r²SCAN predicts that Ga$_2$MgN$_4$Sn (Pmn2$_1$) has a calculated E$_g$ (direct) of 1.79 eV.
r2SCAN0 predicts that CdMg$_2$O$_3$ (P$\bar{3}$m1) has a calculated E$_g$ (direct) of 5.12 eV, a mass density of 5.60 g cm⁻³ and an E$_{compound}$ − E$_{competing}$ phases of 58 meV/atom.
HSE06 gives F$_5$NaSn (C2/c) a calculated E$_g$ (direct) of 6.96 eV.
r2SCANh gives Se$_5$Th$_2$ (Pbcn) a calculated E$_g$ (direct) of 1.61 eV, a mass density of 8.27 g cm⁻³ and an E$_{compound}$ − E$_{competing}$ phases of 6 meV/atom. When ThSe2.5 (alloy, tetragonal) is measured, the density is 8.21 g/cm³ (pycnometric).
HSE06 gives cadmium germanium diphosphide chalcopyrite a calculated E$_g$ (direct) of 1.68 eV, a mass density of 4.56 g cm⁻³ and an E$_{compound}$ − E$_{competing}$ phases of -13 meV/atom. As measured, it has a band gap of 1.8 eV and a density of 4.48 g/cm³ (chalcopyrite).
r2SCAN0 predicts that CaLu$_2$O$_4$ (Pnma) has a calculated E$_g$ (direct) of 6.48 eV, a mass density of 8.24 g cm⁻³ and an E$_{compound}$ − E$_{competing}$ phases of 36 meV/atom. In experiments on it, the density is 8.09 g/cm³ (CaFe2O4 type, single crystal, X-ray diffraction).
r2SCAN+U predicts that Cu2Nb2O7 (P-1) has a calculated E$_g$ (direct) of 2.36 eV and a calculated electronic band gap E$_g$ with SOC included of 2.33 eV.
HSE06 predicts that KDySe4 (P4/nbm) (remark: 4f levels left out) has a calculated E$_g$ (direct) of 2.20 eV and a calculated electronic band gap E$_g$ with SOC included of 1.20 eV.
HSE06 gives Au$_3$K$_2$P$_2$Rb (R$\bar{3}$m) a calculated E$_g$ (direct) of 1.66 eV.
HSE06 gives Gd3FeO6 (Cmc21) a calculated E$_g$ (direct) of 4.49 eV and a calculated electronic band gap E$_g$ with SOC included of 4.34 eV.
HSE06 gives AlGaTe$_4$Zn (I$\bar{4}$) a calculated E$_g$ (direct) of 2.00 eV.
HSE06 gives Ca$_3$MgSe$_4$ (Pm$\bar{3}$m) a calculated E$_g$ (direct) of 2.04 eV and a calculated electronic band gap E$_g$ with SOC included of 1.89 eV.